DFT results

We ran B3LYP on Be3ZnS2Te2 (R3m) and found that its theoretical E<sub>g</sub> (direct) is 2.973 eV.
When high quartz (silica) (-0.8% (0001) biaxial strain) is calculated with PET-MAD-S 1.6 (machine-learned potential), the cell volume per atom is 13.6 Å³/atom. In experiments on unstrained SiO2 (P6222), the volume is 13.23 Å³/atom (diffraction).